r²SCAN gives YCo₃B₂ (P6/mmm) a bulk modulus of 210 GPa.
PBE predicts that Fe2ZrAl (Fm-3m) has a formation energy of -0.32 eV per atom.
r²SCAN predicts that Cs₅Au₃Sn₂ (P-4) has a density of 5.11 g/cm³, an energy above competing phases of 63 meV/atom and a cohesive energy of 2.34 eV/atom.
RPBE gives Ti₄O₅ (I4/m) (compare: mixture) a band gap in RPBE of 0.00 eV.
r²SCAN gives FeC₂N₄H₂ (Pnnm) a magnetic moment of 0.00 μB per atom.
PBEsol+U+V (U and V by linear response) predicts that CuCrF₆ (R-3) (element: Cu) has a band gap by PBEsol+U+V of 1.67 eV.
r²SCAN gives Pt3Ga (P63/mmc) a formation energy of -0.37 eV per atom. Experimentally, Pt3Ga (Pm-3m) has a formation enthalpy of -165 kJ/mol (powder, direct synthesis calorimetry at 1373 K).
r2SCAN+rVV10 predicts that Cu₃PdTe₂I₃ (P3m1) has a density of 6.46 g/cm³, an energy above competing phases of 77 meV/atom and a cohesive energy of 3.08 eV/atom.
DD-r2SCANH with spin-orbit coupling predicts that LiCu2VO4 (Pmn21) has an excess of the least direct gap over the band gap by DD-r2SCANH of 0.06 eV.
r²SCAN predicts that Hf₂SnO₆ (Pca2₁) has a volume of 12.1 Å³ per atom.
HSE06 predicts that TlHg₃O₂F₃ (R-3m) has a calculated band gap of 1.68 eV.
r2SCAN+rVV10 gives Cs₃Y₂PdSb₃ (Pmmn) a formation energy of -0.86 eV per atom.
r²SCAN gives monoclinic CoAs₂ a density of 7.54 g/cm³, an energy above competing phases of -24 meV/atom and a cohesive energy of 3.77 eV/atom. Experiment gives it a density of 7.477 g/cm³ (Co-safflorite, monoclinic, 299 K, X-ray cell volume).
r²SCAN gives Ag₃SbS₄ (I-42m) a formation energy of -0.18 eV per atom.
HSE06 predicts that Sr₃SnSe₄ (Fmm2) has a calculated least direct gap of 1.79 eV.
PBE against the same mixture gives ThIrGe (Pnma) (compare: mixture) an energy in PBE above the mixture of its competing phases of -16 meV per atom.